Computed values

Au2P3 (C2/m) | r²SCAN | volume per atom: 19.2 A^3/atom; vs experimental value: volume = 18.77 Å³/atom (diffraction)
AgAlS2 (silver aluminium sulfide) (P3m1) | HSE | calculated direct band gap: 2.99 eV; vs experimental value: AgAlS2 (I-42d): band gap = 3.19 eV (single crystal, 300 K, thermoreflectance)
Cs3Ag3Sb2 (R-3m) | HSE | calculated E_gap: 1.90 eV
Lu(OH)Br2 (P-1) | r2SCAN+D4 | exfoliation energy: 10.1 meV/Å^2
Ba2GdCu3O6 (P4/mmm) | r²SCAN | mass density: 6.72 g/cc | formation energy with respect to competing phases: -22 meV atom⁻¹ | crystal binding energy relative to isolated atoms: 5.18 eV/atom
MoRhGeAs (P21/m) | r²SCAN | mass density: 9.12 g/cc | crystal binding energy relative to isolated atoms: 4.75 eV/atom | electronic density of states at the Fermi level N(EF): 0.446 per eV per atom
RbTlTe (F-43m) | r2SCAN+rVV10 | calculated E_gap: 1.31 eV
LuY2O4I (Cmcm) | DD-r2SCANH with spin-orbit coupling | minimum direct energy gap less the fundamental gap with the dielectric-dependent hybrid DD-r²SCANH: 0.16 eV
CrNiAs (P4/nmm) | GGA-PBE | net magnetic moment μ: 0.98 μB/atom; vs experimental value: CrNiAs (P-62m): net moment = 0.37 μB/atom (at 4.2 K, from magnetisation, by an Arrott plot, on a polycrystal)
HgS2O7 (P21) | HSE | calculated direct band gap: 4.67 eV
BaCo2V2O8 (barium cobalt vanadate) (R-3) | r2SCAN+U | mass density: 4.82 g/cc
TiNbO2 (R-3m) | GGA-PBE | volume per atom: 12.0 A^3/atom
LaYSi2O7 (C2) | PET-MAD, quasi-harmonic to first order (on a structure that the potential relaxed and DFT didn't) | MLIP-predicted CLTE at T = 300 K, averaged over the three axes: 2.6 ppm/°C | average coefficient of linear thermal expansion between 300 and 1000 K from a machine-learned interatomic potential: 3.8 ppm/°C | mean Grüneisen constant at 300 K using a machine-learned force field: 0.43
Na2PtBr6 (P-31m) | r2SCAN+rVV10 | ΔHf: -0.99 eV/atom; vs experimental value: Na2PtBr6 (phase not stated): formation enthalpy = -221.8 kcal/mol, or -1.069 eV/atom (298 K)
VBO4 (I-4) | GGA-PBE | calculated E_gap: 2.86 eV
Na2MgIn2S5 (R3m) | r2SCAN+rVV10 | mass density: 3.76 g/cc | formation energy with respect to competing phases: 32 meV atom⁻¹ | crystal binding energy relative to isolated atoms: 3.68 eV/atom